We ran HSE06 on HfZrO4 in P-4m2 and found that its theoretical energy gap is 5.97 eV.
We ran PBEsol on a nanosheet of SnZnTe2 (+1.5% biaxial strain in its plane) and found that its average nearest-neighbor distance is 2.703 Å, its vertical distance between the top and bottom atoms is 4.949 Å, its shortest Sn–X distance (X in the first shell) is 2.731 Å and its longest Sn bond length in the first coordination shell is 2.935 Å.
We ran PBE+D3 on Mg3Al2O6 in R3m (+0.8% biaxial strain in the (0001) plane) and found that its CBM effective mass is 0.35 m0.
We ran PET-OMat-S (machine-learned potential) on AuIn4 in C2/m and found that its cell volume per atom is 26.2 A^3/atom.
We ran PBE+D3(BJ) on trigonal Te in P3121 (+2.4% biaxial strain in the (0001) plane) and found that its lattice parameter a is 4.413 Å, its unit cell dimension c is 5.865 Å, its crystallographic density D_x is 6.425 g cm⁻³, its average nearest-neighbor distance is 2.906 Å, its shortest Te–X distance (X in the first shell) is 2.906 Å and its longest Te bond length in the first coordination shell is 2.906 Å. In the lab, unstrained Te (hexagonal-rhombohedral, P3121) shows a density of 6.24 g/cm³ (293 K). In the lab, unstrained Te (α (γSe type), P3121) shows a = 4.457, c = 5.926 Å (298 K).
We ran PBEsol on CdCo3O4 in Pm (remark: not the ground state) and found that its net magnetic moment μ is 1.10 μB per atom.
We ran PBE on B1-MoN and found that its crystallographic density D_x is 8.946 g cm⁻³, its average nearest-neighbor distance is 2.169 Å, its lattice parameter a is 4.338 Å and its ⟨d_NN⟩ (Mo site, 6-fold coordination) is 2.169 Å. When MoN (B1, Fm-3m) is measured, a = 4.25 Å (film, approximate, from (200) spacing, ion beam deposited). When MoN (hexagonal) is measured, the density is 9.18 g/cm³ (theoretical (full) density).
We ran MACE-MPA-0 (machine-learned potential) on CdHgS2 in P-4m2 and found that its formation energy per atom is -0.39 eV per atom.
We ran Stillinger-Weber (force field) on Cd3S2Te in I-4m2 and found that its cell volume per atom is 27.6 A^3/atom.
When BeBrCl in Ima2 (+2% uniaxial strain along [001]) is calculated with r2SCAN+D3(BJ), the CBM effective mass is 0.55 m0.
When Sn3Si3C4Ge2 in P3m1 (-3% uniaxial strain along [1-100]) is calculated with rev-vdW-DF2, the N(E) within ~0.4 eV of E_F is 0.143 states/eV per atom, the elastic strain energy is 7.461 meV per atom and the σ_uniaxial (tensile > 0) is -4.335 GPa.
When Li8WO6 in R-3 is calculated with PBE, the crystallographic density D_x is 4.247 g cm⁻³, the average nearest-neighbor distance is 1.930 Å, the lattice parameter a is 5.421 Å, the unit cell dimension c is 15.46 Å and the ⟨d_NN⟩ (W site, 6-fold coordination) is 2.082 Å.
We ran PBEsol on HfZrN2 in P-6m2 and found that its crystallographic density D_x is 10.66 g cm⁻³, its average nearest-neighbor distance is 2.261 Å, its lattice parameter a is 3.144 Å, its unit cell dimension c is 5.416 Å and its ⟨d_NN⟩ (Zr site, 6-fold coordination) is 2.271 Å.
When Cd2MnNb2O8 in C2/c is calculated with PBE+U, the highest spin magnetic moment among all atomic sites is 4.620 Bohr magnetons.
We ran r2SCAN on SnSiO4 in Pc (+1% uniaxial strain along [010]) and found that its CBM effective mass is 0.57 m0.
When PtAl2 in Fm-3m (on the lattice of PtIn2) is calculated with PBE, the N(E) within ~0.2 eV of E_F is 0.471 states/eV per atom and the ⟨v_F⟩ is 9.065 10⁵ m/s.
We ran PBE on trigonal Se and found that its C13 is 9.22 GPa, its C33 is 70.62 GPa, its C44 is 11.75 GPa and its VRH Poisson's ratio is 0.224. Experimentally, it has a C13 of 20.2 GPa (single crystal), a C33 of 74.1 GPa (hexagonal, single crystal, 300 K), a C44 of 14.9 GPa (hexagonal, single crystal, 300 K) and a Poisson's ratio of 0.27 (trigonal, isotropic value calculated from elastic data).
We ran PBE on YSi2TaO8 in I-4 and found that its formation energy per atom is -2.90 eV per atom.
We ran r2SCAN on Si7C in P3m1 (+1.6% uniaxial strain along [11-20]) (remark: doubtful: it includes the strain energy of another functional's geometry) and found that its elastic strain energy is 3.397 meV per atom.
When Ti2Rh in I4/mcm is calculated with r2SCAN, the formation energy per atom is -0.48 eV per atom.
When AuBiCr2O6 in R3 is calculated with r2SCAN, the net magnetic moment μ is 0.40 μB per atom.
When NiVAs2 in Pmn21 (+0.8% uniaxial strain along [100]) is calculated with PBEsol, the N(E) within ~0.2 eV of E_F is 0.654 states/eV per atom, the spin polarization ratio near the Fermi energy is -30.92 %, the highest spin magnetic moment among all atomic sites is 0.755 Bohr magnetons, the elastic strain energy is 0.227 meV per atom and the σ_uniaxial (tensile > 0) is 0.804 GPa.
We ran SevenNet-0 (machine-learned potential) on TiO2 in I4/m and found that its cell volume per atom is 12.2 A^3/atom. Measurements on TiO2 (P42/mnm) find a volume of 10.41 Å³/atom (diffraction).
We ran PBE on HgTe in P3221 (-0.5% biaxial strain in the (0001) plane) and found that its elastic strain energy is 0.087 meV per atom and its direction-averaged in-plane stress σ_ip (positive for tension) is -0.086 GPa.